{"formula": "TiTa3C2Si2", "sg": "P3m1, No. 156", "xc": "PBEsol", "remark": "without LO-TO splitting", "highest zone-center phonon [cm⁻¹]": 668}
{"formula": "strontium iron selenide SrFe2Se4", "sg": "I4/m, No. 87", "xc": "HSE06", "magnetic moment [μB per atom]": 0.86}
{"formula": "PdSn3 intermetallic", "sg": "Pmmn, No. 59", "case": "+1% biaxial strain in (001), no Poisson relaxation", "xc": "r2SCAN", "energy relative to the unstrained cell [meV/atom]": 1.959, "mean in-plane stress, positive in tension [GPa]": 1.347}
{"formula": "BaTl2Se2O8", "sg": "R-3m", "xc": "DD-r2SCANH", "theoretical band gap [eV]": 6.91}
{"formula": "InBi intermetallic", "sg": "P4/nmm, No. 129", "case": "+4.5% equibiaxial strain in (100)", "xc": "PBEsol", "lattice constant c [Å]": 5.131, "density [g/cm³]": 8.820, "mean distance to the nearest neighbour [Å]": 3.103, "shortest distance from In to its first shell of neighbours [Å]": 3.103, "longest distance from In to its first shell of neighbours [Å]": 4.162, "strain normal to the (100) plane [%]": -4.697, "experimental value": "unstrained InBi (tetragonal PbO (B10) type, P4/nmm): c = 4.781 Å (X-ray diffraction)"}
{"formula": "Sr2Mg2SiSn", "sg": "P2_1/m, No. 11", "xc": "vdW-DF-cx", "theoretical band gap [eV]": 0.00}
{"formula": "cesium sodium palladium silicide CsNaPdSi2", "sg": "P-6m2, No. 187", "xc": "SevenNet-0 (machine-learned potential)", "volume [Å³ per atom]": 37.9}
{"formula": "PbGe2SSe2", "sg": "Imm2", "xc": "HSE06", "theoretical smallest direct gap [eV]": 0.730, "median energy of the optical transitions [eV]": 3.105}
{"formula": "SnSi9C2", "sg": "P3m1", "xc": "HSE06", "density of states within about 0.4 eV of the Fermi level [states/eV per atom]": 0.080}
{"formula": "GaInLiNaS4", "sg": "C2, No. 5", "xc": "PBEsol", "volume [Å³ per atom]": 23.3}
{"formula": "Ag3AsO4", "sg": "C2/c", "xc": "BEEF-vdW", "theoretical band gap [eV]": 0.19, "experimental value": "Ag3AsO4 (P-43n): band gap = 1.55 eV (powder, diffuse reflectance)"}
{"formula": "lanthanum vanadium oxide LaVO3", "sg": "Imma, No. 74", "case": "in the LaCrO3 lattice", "xc": "r2SCAN", "density of states within about 0.2 eV of the Fermi level [states/eV per atom]": 0.159, "largest spin moment on one atom [μB]": 1.465, "experimental value": "unstrained LaVO3 (phase not stated): ordered moment = 1.31 μB (for V, 4.2 K)"}
{"formula": "calcium palladium chloride CaPdCl4", "sg": "I4/mcm, No. 140", "xc": "PBEsol", "electron effective mass [electron masses]": 0.64}
{"formula": "zirconium manganese antimonide ZrMnSb", "sg": "P4/nmm, No. 129", "xc": "PBEsol", "density of states within about 0.2 eV of the Fermi level [states/eV per atom]": 0.714}
{"formula": "Ba2AgAuIn intermetallic", "sg": "Imm2, No. 44", "case": "ε_[010] = -1.2%, uniaxial", "xc": "r2SCAN", "density of states within about 0.2 eV of the Fermi level [states/eV per atom]": 0.652, "energy relative to the unstrained cell [meV/atom]": 0.502, "uniaxial stress, positive in tension [GPa]": -0.411}
{"formula": "SnGe2SeTe2", "sg": "Cm, No. 8", "case": "[010] axis strained by +1.5%, remaining dimensions unchanged", "xc": "HSE06@PBE", "theoretical band gap [eV]": 0.62}